HfZnLa₂O₆ in Fm3̄m was studied in GGA-PBEsol (remark: doubtful), where its hole effective mass (harmonic mean over directions) equals 0.745 m_e. orthorhombic silicon disulfide was studied in r2SCAN+D3(BJ), where its lowest optical-branch frequency at the BZ center (negative for an imaginary mode) equals 81.09 cm^-1. WZ indium phosphide (+1.5% uniaxial strain along [0001]) was studied in r2SCAN meta-GGA, where its lowest optical-branch frequency at the BZ center (negative for an imaginary mode) equals 55.33 cm^-1. Within GFN1-xTB (tight binding), SnGe in Pmma (remark: without LO-TO splitting) is found to have a highest-frequency Γ mode without LO–TO splitting of 227 cm^-1. palmierite-type Nb₂Ba₃O₈ in R3̄m (+3% uniaxial strain along [1-100]) was studied in GGA-PBE, where its V/N equals 18.2 A^3/atom. Experimentally, unstrained Nb2Ba3O8 (R-3m) has a volume of 17.29 Å³/atom (diffraction). Within HSE06 hybrid DFT, GaAuAsCl in I2₁2₁2₁ is found to have a theoretical min. direct gap of 1.464 eV. NbTa₂P₃ in P3m1 was studied in r2SCAN meta-GGA, where its N(E) within ~0.4 eV of E_F equals 0.593 states/eV per atom. Within r2SCAN+D3(BJ), antifluorite potassium selenide is found to have a lowest optical-branch frequency at the BZ center (negative for an imaginary mode) of 128.4 cm^-1. Within DFT-LDA, zinc silicon nitride in P6̄m2 (at 1.5 GPa) is found to have a N(E) within ~0.2 eV of E_F of 0.361 states/eV per atom and a mean Fermi velocity ⟨v_F⟩ of 4.082 10⁵ m/s. Within HSE06 hybrid DFT, palladinite (palladium oxide) is found to have a theoretical electronic band gap of 0.89 eV. In the lab, PdO (P42/mmc) shows a band gap of 1.0 eV. Within PET-OMAD-S (machine-learned potential), FeB-type titanium monoboride (-1.6% biaxial strain in the (001) plane) is found to have a V/N of 10.1 A^3/atom. Experiment gives unstrained TiB (Pnma) a volume of 10.67 Å³/atom (diffraction). PtTi₃S₈ in R3̄m was studied in HSE06 hybrid DFT, where its theoretical min. direct gap equals 0.846 eV.